With DFT (PBEsol), we obtain for CuInSiTe<sub>3</sub>Se [No. 1] an average volume per atom of 27.9 A^3/atom.

Calculations on Ag<sub>2</sub>ZnSiS<sub>2</sub>Te<sub>2</sub> [No. 5] with TM yield an average volume per atom of 23.8 A^3/atom.

With r2SCAN meta-GGA, we obtain for ZnIn<sub>2</sub>S<sub>2</sub>Se<sub>2</sub> [No. 1] (2 GPa) an average volume per atom of 24.6 A^3/atom.

With SevenNet-0 (machine-learned potential), we obtain for ZrN (zirconium mononitride) [No. 189] an average volume per atom of 13.5 A^3/atom. In experiments on ZrN (Fm-3m), the volume is 11.99 Å³/atom (diffraction).

With DFT (PBEsol), we obtain for hcp hafnium [No. 194] ((10-10) in-plane biaxial strain of +0.5%) an average volume per atom of 21.7 A^3/atom. Experiment gives unstrained Hf (P63/mmc) a volume of 22.35 Å³/atom (diffraction).

With DFT (PBEsol), we obtain for ordered Sc<sub>0.5</sub>In<sub>0.25</sub>Ga<sub>0.25</sub>N [No. 10] ((001) in-plane biaxial strain of +0.8%) an average volume per atom of 11.2 A^3/atom.

With LAK, we obtain for ScSbO<sub>3</sub> [No. 160] an average volume per atom of 15.2 A^3/atom.

With DFT (PBEsol), we obtain for Mg<sub>5</sub>ZnO<sub>6</sub> [No. 164] an average volume per atom of 9.4 A^3/atom.

With PET-OMAD-S (machine-learned potential), we obtain for GaSc<sub>4</sub>InN<sub>6</sub> [No. 156] an average volume per atom of 11.1 A^3/atom.

With DFT-LDA, we obtain for Be<sub>2</sub>C<sub>3</sub> [No. 58] an average volume per atom of 7.9 A^3/atom.

Calculations on SrS [P63/mmc] with vdW-DF3-opt1 yield an average volume per atom of 27.0 A^3/atom. Measurements on SrS (Fm-3m) find a volume of 27.27 Å³/atom (diffraction).

Calculations on Cd<sub>3</sub>GeN [No. 221] with r2SCAN+SOC yield an average volume per atom of 18.9 A^3/atom.

With r2SCAN meta-GGA, we obtain for LaNi<sub>2</sub>Ga [No. 166] an average volume per atom of 18.2 A^3/atom.

With r2SCAN meta-GGA, we obtain for ordered ZrSe<sub>0.5</sub>S<sub>0.5</sub> [No. 74] an average volume per atom of 19.4 A^3/atom.

Calculations on ordered Mg<sub>0.75</sub>Hg<sub>0.25</sub>Se<sub>0.5</sub>Te<sub>0.5</sub> [No. 156] with HSE06 hybrid DFT yield an average volume per atom of 30.4 A^3/atom.

With optB86b-vdW, we obtain for Na2PbCl6 [P-3m1] (remark: doubtful: it relaxed to a cell whose proportions differ from the given one's by over 8%) an average volume per atom of 27.9 A^3/atom.

Calculations on Zr<sub>2</sub>WIn [No. 123] with DFT (PBEsol) yield an average volume per atom of 19.9 A^3/atom.

Calculations on CuPO<sub>2</sub> [No. 122] with optB88-vdW yield an average volume per atom of 12.1 A^3/atom.

With r2SCAN meta-GGA, we obtain for MgVO<sub>2</sub> [No. 12] an average volume per atom of 9.6 A^3/atom.

With r2SCAN+SOC, we obtain for Zr<sub>4</sub>CdGa [No. 97] an average volume per atom of 21.4 A^3/atom.

With DFT (PBEsol), we obtain for C9Si [R3m] an average volume per atom of 6.5 A^3/atom.

Calculations on LaYCo [Immm] (at 4 GPa) with PET-OMat-S (machine-learned potential) yield an average volume per atom of 24.0 A^3/atom.

Calculations on ordered In<sub>2</sub>Si<sub>0.5</sub>Ge<sub>1.5</sub>O<sub>7</sub> [No. 166] with MACE-MPA-0 (machine-learned potential) yield an average volume per atom of 10.7 A^3/atom.

Calculations on Ga<sub>2</sub>AlPSb<sub>2</sub> [No. 156] with HSE06 hybrid DFT yield an average volume per atom of 26.1 A^3/atom.